{"formula": "MgNiP", "sg": "P4/nmm, No. 129", "xc": "PBEsol", "mean atomic volume [Å³/atom]": 13.9}
{"formula": "ordered Rb0.75K0.25NaS", "sg": "I4mm, No. 107", "xc": "AM05", "mean atomic volume [Å³/atom]": 27.6}
{"formula": "Sc3Cu2Zn", "sg": "P4/mmm, No. 123", "case": "-1% strain applied along the [110] axis", "xc": "r²SCAN", "mean atomic volume [Å³/atom]": 17.4}
{"formula": "ottemannite (Sn2S3)", "sg": "Pnma, No. 62", "case": "+0.5% strain applied along the [010] axis", "xc": "HSE06", "mean atomic volume [Å³/atom]": 25.3, "experiment": "unstrained Sn2S3 (Pnma): volume 23.28 Å³/atom (diffraction)"}
{"formula": "FeNi3Al4", "sg": "P4/mmm", "case": "-2.4% biaxial strain in the (100) plane", "xc": "PBEsol", "mean atomic volume [Å³/atom]": 11.4}
{"formula": "ordered In0.25Al0.75P0.25Sb0.75", "sg": "R3m, No. 160", "case": "-3% strain applied along the [11-20] axis", "xc": "optPBE-vdW", "mean atomic volume [Å³/atom]": 29.0}
{"formula": "Sr2CuSi", "sg": "R3m, No. 160", "xc": "HISS", "mean atomic volume [Å³/atom]": 32.5}
{"formula": "LaZrCo2Si2", "sg": "P-3m1", "case": "-2% biaxial strain in the (0001) plane", "xc": "r²SCAN", "mean atomic volume [Å³/atom]": 17.3}
{"formula": "Ge3Ga3Sb3SeS2", "sg": "P31m, No. 157", "case": "+2% strain applied along the [11-20] axis", "xc": "HSE06+D3(BJ)", "mean atomic volume [Å³/atom]": 25.1}
{"formula": "ordered Mg0.25Hg0.25Zn0.5S", "sg": "R3m, No. 160", "case": "-1.2% biaxial strain parallel to (0001)", "xc": "PBEsol", "mean atomic volume [Å³/atom]": 21.2}
{"formula": "Nb2Mo3", "sg": "C2/m, No. 12", "xc": "HSE06", "mean atomic volume [Å³/atom]": 16.2}
{"formula": "Nb6Cr", "sg": "C2/m, No. 12", "case": "-1% strain applied along the [100] axis", "xc": "GFN1-xTB (tight binding)", "mean atomic volume [Å³/atom]": 17.4}
{"formula": "GdCuOSe", "sg": "P4/nmm, No. 129", "xc": "PBEsol", "mean atomic volume [Å³/atom]": 16.1}
{"formula": "Ga6Se5S", "sg": "P3m1, No. 156", "case": "+2.4% strain applied along the [1-100] axis", "xc": "LDA", "mean atomic volume [Å³/atom]": 23.2}
{"formula": "NaK2I3", "sg": "P-3m1, No. 164", "xc": "optB88-vdW", "mean atomic volume [Å³/atom]": 39.8}
{"formula": "FeAuF6", "sg": "R-3, No. 148", "xc": "r2SCANh", "mean atomic volume [Å³/atom]": 13.5}
{"formula": "ordered In0.5Ga1.5Se2Te", "sg": "Cm, No. 8", "xc": "CAM-B3LYP+SOC", "mean atomic volume [Å³/atom]": 30.0}
{"formula": "GdAgTe2", "sg": "P-421m, No. 113", "xc": "r2SCANh", "mean atomic volume [Å³/atom]": 30.6}
{"formula": "Mo2GaC", "sg": "P-6m2", "xc": "PET-OMAD-S (machine-learned potential)", "mean atomic volume [Å³/atom]": 12.8}
{"formula": "P4Se3", "sg": "R-3m, No. 166", "xc": "rVV10", "mean atomic volume [Å³/atom]": 21.2}
{"formula": "AuCuSb2Se4", "sg": "I-4, No. 82", "xc": "PBEsol+D3(BJ)", "remark": "doubtful: it relaxed to a cell whose proportions differ from the given one's by over 8%", "mean atomic volume [Å³/atom]": 26.6}
{"formula": "HfZn3Ga3", "sg": "R-3m, No. 166", "xc": "PBEsol", "mean atomic volume [Å³/atom]": 17.4}
{"formula": "CaAg2Se4", "sg": "I41/a, No. 88", "xc": "r2SCAN+SOC", "mean atomic volume [Å³/atom]": 24.6}
{"formula": "HfNbMo2", "sg": "P4/mmm, No. 123", "xc": "PET-OMAD-S (machine-learned potential)", "mean atomic volume [Å³/atom]": 17.0}